[GGA-PBEsol] Cu₂InGaO₄(10-10) slab (space group P-3m1), 13.6 Å thick film: theoretical energy gap = 0.4 eV
[PET-OMAD-S (machine-learned potential)] HfTiN (space group Pmn2₁) (remark: without LO-TO splitting): ω_max(Γ) = 565 cm⁻¹
[r²SCAN] Pb2NiWO6 (space group Fm-3m) (remark: doubtful): hole conductivity effective mass (directional harmonic mean) = 0.712 m_0
[GGA-PBE] Li2MnV3O8 (space group R3): theoretical widest band gap in the vicinity of the Fermi level = 0.293 eV, theoretical occupied-unoccupied gap = 0.293 eV
[HSE] cubic GaSb(110) slab, 8.6 Å thick film: ionization energy = 4.9 eV; vs experiment: ionisation energy = 4.91 eV ((110) face)
[HSE] CdMnCl4 (space group P2/m), sheet, 2 layers: theoretical energy gap = 4.4 eV
[GGA-PBEsol] ZrTiSi2 (space group Pmc21), In substituting for Si (next to 2 Si, 3 Ti and 4 Zr), 1 in 16: energy of substitution = 2.2 eV
[optB86b-vdW] PbGe₁₁ (space group P3m1), Al at the Pb position, 1 of 4 replaced: density of states within about 0.4 eV of the Fermi energy = 0.102 states/eV per atom